CoAuAg2 (Pmm2), spins alternating (100) planes; GGA-PBEsol; net spin moment 0.00 μB per atom
Be3Ti (R-3m, #166); GGA-PBEsol; net spin moment 0.17 μB per atom
La3Ni5P (Imma); GGA-PBE; net spin moment 0.00 μB per atom
Nb3FeAl2C (Fd-3m, #227); GGA-PBE; net spin moment 0.00 μB per atom
Pb3V2O7 (Ccce, #68); PBE+U; net spin moment 0.00 μB per atom
VHfS2Se2 (P-3m1); LDA; net spin moment 0.18 μB per atom
nickel; LDA; net spin moment 0.59 μB per atom [expt.: saturation moment per atom = 0.616 μB (extrapolated to 0 K)]
VHf2NbO8 (I-4, #82); r²SCAN; net spin moment 0.17 μB per atom
CoAgGa (P3m1, #156), magnetic ordering: ferromagnetic; GGA-PBE; net spin moment 0.38 μB per atom
Mn3FeP4 (Pm, #6), -0.75% (010) biaxial strain; GGA-PBE; net spin moment 0.58 μB per atom
holmium diboride (P6/mmm, #191), -2% (0001) biaxial strain; GGA-PBE; net spin moment 1.25 μB per atom [expt.: HoB2 (P6/mmm): net moment = 3 μB/atom (in a field of 5 T, at 2 K, by magnetisation, on a single crystal)]
K2CoO2 (P21/c, #14); PBE+U; net spin moment 0.00 μB per atom
WTi3O8 (C2/m); LDA; net spin moment 0.00 μB per atom
VSn2NbTe8 (P2/m); GGA-PBE; net spin moment 0.16 μB per atom
YFe4Al8 (I4/mmm, #139), -1.6% (001) biaxial strain; GGA-PBEsol; net spin moment 0.37 μB per atom
ScNbFe4 (P-6m2, #187), at p = 5 GPa; r²SCAN; net spin moment 1.18 μB per atom [expt.: Sc0.5Nb0.5Fe2 (alloy, P63/mmc) at ambient pressure: saturation moment per atom = 0.1433 μB (4 K, magnetometry)]
VNiSi (F-43m, #216); revPBE; net spin moment 0.29 μB per atom
HfVTi2O8 (Cmmm, #65), cell parameters taken from HfNbTi2O8; GGA-PBEsol; net spin moment 0.08 μB per atom
CoAgCu (P3m1, #156), -4.5% (0001) biaxial strain; GGA-PBEsol; net spin moment 0.00 μB per atom
Sc3TiO6 (P-62m, #189), cell parameters taken from Y3TiO6; r²SCAN; net spin moment 0.06 μB per atom
Ge2MnSe4, nanosheet; rev-vdW-DF2; net spin moment 0.40 μB per atom
Sc2TiBiO6 (R3, #146), +2.4% (11-20) biaxial strain; GGA-PBE; net spin moment 0.10 μB per atom
BaCuCrF7 (C2, #5); r²SCAN; net spin moment 0.20 μB per atom
manganese nickel nitride (P4/mmm, #123); GGA-PBEsol; net spin moment 0.92 μB per atom
Co2PtNi2 (R3m, #160), +3.6% (11-20) biaxial strain; GGA-PBEsol; net spin moment 1.00 μB per atom
FeCoMnNi (Pmmm, #47), cell parameters taken from FeCoPdNi; GGA-PBEsol (remark: doubtful); net spin moment 1.81 μB per atom [expt.: unstrained FeCoMnNi (fcc, Fm-3m): saturation moment per atom = 0.19 μB (as-cast, not at 0 K)]
ordered WVSe1.5Te2.5 (P3m1, #156), ferromagnetic (0001) sheets with alternating magnetization; rev-vdW-DF2; net spin moment 0.00 μB per atom
Sr2CrReO6 (Fm-3m), +1% biaxial strain in the (001) plane; GGA-PBE (remark: doubtful); net spin moment 0.10 μB per atom [expt.: Sr2CrReO6 (Fm-3m): saturation moment per atom = 0.129 μB (film, magnetometry)]
K2AgFeF6 (Fm-3m, #225); RPBE (remark: not the ground state); net spin moment 0.50 μB per atom
Ti3VO8 (Cm), -1% biaxial strain in the (001) plane; r²SCAN; net spin moment 0.08 μB per atom
Eu2Cd6Zn11 (R-3m); PBE+U; net spin moment 0.00 μB per atom
ordered Ba0.5Sr0.5RuO3 (Amm2, #38), under uniaxial strain of +1% in the [100] direction; GGA-PBE (remark: doubtful); net spin moment 0.09 μB per atom